Task: estimate the EAM (force field) result for intermetallic CoCu3 in Pmm2 (remark: without LO-TO splitting).
Answer: highest Γ-point phonon frequency 277 cm-1

In the lab, CuMnAs (tetragonal Cu2Sb type, P4/nmm) shows an ordered moment of 3.6 μB (film, for Mn, 300 K, neutron diffraction).
Task: estimate the PBE result for tetragonal CuMnAs ((001)-plane biaxial strain: -3%).
Answer: density of electronic states g(E) within roughly 0.2 eV on either side of the Fermi level 0.328 states/eV per atom, largest on-site spin moment 3.194 μ_B, strain-induced change in total energy 11.75 meV/atom and mean in-plane stress σ_∥ (positive = tensile) -4.458 GPa

Task: estimate the PBE result for RuCo3Si8 (ruthenium cobalt silicide) in R-3m (at a pressure of 5 GPa).
Answer: V/N 13 Å³ per atom

Task: estimate the SevenNet-0 (machine-learned potential) result for LaLuCO in R3m ([0001] axis strained uniaxially by +3%).
Answer: strain-induced change in total energy 4.854 meV/atom and axial stress under uniaxial loading (tensile positive) 3.096 GPa

Q: What does PBE give for intermetallic AgIn in P-6m2 ((0001)-plane biaxial strain: +3%) (remark: doubtful)?
A: The strain-induced change in total energy is 7.682 meV/atom.

Task: estimate the LDA result for ordered Ta0.5Nb0.5WS4 in Pmm2 ((010)-plane biaxial strain: +1.5%).
Answer: calculated bandgap energy 0.0 eV

Task: estimate the LDA result for Ga2AlBN4 in Pm ((001)-plane biaxial strain: -3%, cell clamped out of plane).
Answer: calculated minimum vertical band gap 2.311 eV

Q: What does PBE give for LaBiAl2O6 (lanthanum bismuth aluminum oxide) in R32?
A: The V/N is 11 Å³ per atom.

Q: What does PBE give for SnPbSi (tin lead silicide) in Cm?
A: The bulk modulus B is 39 GPa.

Task: estimate the LDA result for ordered In0.25Al0.75P0.25As0.75 in Pm.
Answer: V/N 23 Å³ per atom

In experiments on Ge (Fd-3m), the shear modulus is 54.8 GPa and the Young's modulus is 138 GPa.
Q: What does Tersoff (force field) give for hexagonal-diamond Ge?
A: The shear modulus (VRH average) is 58.08 GPa, the Hill-averaged Young's modulus is 138.8 GPa, the C11 is 156.7 GPa, the C12 is 39.40 GPa, the C13 is 31.25 GPa and the C33 is 164.9 GPa.

Task: estimate the PBE result for PbHg6S7 (lead mercury sulfide) in R3m (in the unit cell of PbCd6S7).
Answer: mean nearest-neighbor separation 2.586 Å and average Hg-site bond length (4 nearest neighbors) 2.578 Å